Simulation summary

Crystal & Symmetry & Method & Remark & Formation energy per atom [eV per atom] & expt. \\
\hline
trigonal Fe$_2$Ga$_3$ & P$\bar{3}$m1, #164 & PBEsol & - & -0.17 & - \\
orthorhombic MgVO$_3$ & Cmcm, #63 & MS0 & doubtful: it includes the strain energy of another functional's geometry & -2.82 & - \\
monoclinic SrLaCuSe$_3$ & P2$_1$/m, #11 & PBEsol & - & -1.56 & - \\
spinel silicon nitride & - & PET-OMAD-S+D3(BJ) (machine-learned potential) & - & -1.31 & formation enthalpy = -776 kJ/mol (powder, oxide melt drop solution calorimetry) \\
tetragonal Mg$_3$Si$_2$ & P4/mbm, #127 & HSE06 & doubtful: it includes the strain energy of another functional's geometry & -0.05 & - \\
tetragonal LiAgHgBr$_4$ & I$\bar{4}$, #82 & PET-OMat-S (machine-learned potential) & - & -0.87 & - \\
orthorhombic Y$_2$Rh$_2$Zn & Immm, #71 & r2SCAN+D3(BJ)-ATM & - & -0.83 & - \\
monoclinic Ba$_2$Ag$_2$Zn$_4$GaPb & C2, #5 & r2SCAN & - & -0.29 & - \\
Y4AgAl3 & P4/mmm & HSE06 & doubtful: it includes the strain energy of another functional's geometry & -0.46 & - \\
WCo5Pt6 & Cmmm & r2SCAN & - & -0.17 & - \\
monoclinic CsRb$_3$RhO$_4$ & Cm, #8 & HSE06 & - & -1.14 & - \\
monoclinic FeAsSe & P2$_1$/c, #14 & PBEsol & - & -0.43 & - \\
tetragonal TaNb$_8$ & I4/mmm, #139 & SevenNet-l3i5 (machine-learned potential) & - & 0.00 & - \\
tetragonal ZrTi$_2$Fe$_2$Cu & I4mm, #107 & PET-OMat-S (machine-learned potential) & - & -0.23 & - \\
trigonal potassium hexahydridosilicate & - & PBEsol & - & -0.20 & - \\
La4PS3 & I4/mmm & SevenNet-l3i5 (machine-learned potential) & - & -2.07 & - \\